Simulation summary

Within PBEsol, HfSi2 (hafnium disilicide) (Fm-3m, No. 225) is found to have a mean atomic volume of 19.7 Å³/atom. As measured, HfSi2 (Cmcm) has a volume of 16.23 Å³/atom (diffraction).
A sheet of Ge was studied in PBEsol (remark: doubtful), where its work function equals 4.78 eV.
IrNiCu2Al4 (Pmmm) was studied in PBE, where its crystal density equals 7.627 g/cm^3, its average nearest-neighbor distance equals 2.559 Å, its lattice parameter a equals 2.958 Å, its b equals 5.966 Å, its unit-cell parameter c equals 5.996 Å and its average Ir-site bond length (14 nearest neighbors) equals 2.757 Å.
MgSn2O5 (Cmcm) (-1% uniaxial strain along [010]) was studied in PBEsol, where its distance from O to its farthest first-shell neighbor equals 2.242 Å and its mean strain normal to the load axis equals 0.291 %.
Within PBEsol, Li5NbO5 (C2/m, No. 12) (remark: doubtful) is found to have a me* of 0.96 m₀.
Within PW91, ZrMoN2 (P-6, No. 174) is found to have a mean atomic volume of 11.9 Å³/atom.
TiGeO4 (F-43m, No. 216) (at 3 GPa) was studied in r²SCAN, where its lowest optical-branch frequency at the BZ center (negative for an imaginary mode) equals -108.0 1/cm.
Within PBEsol, Cr4VN5 (R-3m, No. 166) (remark: doubtful) is found to have a magnetic moment per atom of 0.80 μ_B/atom.
Within MACE-MPA-0 (machine-learned potential), CrFe2Co (I4/mmm) is found to have a lowest optical-branch frequency at the BZ center (negative for an imaginary mode) of 105.6 1/cm.
CdZnSe2 (P3m1, No. 156) (on the lattice of CdZnS2) was studied in r²SCAN, where its directionally averaged hole effective mass (harmonic mean) equals 0.362 m₀.
MgCuNiF6 (P-31c, No. 163) was studied in PBE+U, where its magnetic moment per atom equals 0.33 μ_B/atom.
Within vdW-DF, SiPb (P63mc, No. 186) is found to have a formation enthalpy of 0.48 eV atom⁻¹.
Within LDA, CuAu-I ordered InGaAs2 (+3% uniaxial strain along [110]) (remark: doubtful: it includes the strain energy of another functional's geometry) is found to have an E_strained − E_unstrained of 7.089 meV per atom.
Within r2SCAN+D3(BJ), MoO3 (Ama2) (remark: doubtful) is found to have a computed electronic band gap of 2.50 eV. As measured, MoO3 (orthorhombic, Pnma) has a band gap of 3.03 eV (powder, UV-vis diffuse reflectance).
Within PBEsol, Fe5Co4Pd (P4/m, No. 83) (-2.4% uniaxial strain along [110]) (remark: doubtful) is found to have an E_strained − E_unstrained of -1.364 meV per atom.
Li3Bi (P63/mmc) was studied in GW (G₀W₀@PBE), where its computed electronic band gap equals 0.89 eV. Experimentally, Li3Bi (Fm-3m) has a band gap of 0.7 eV (thermal gap).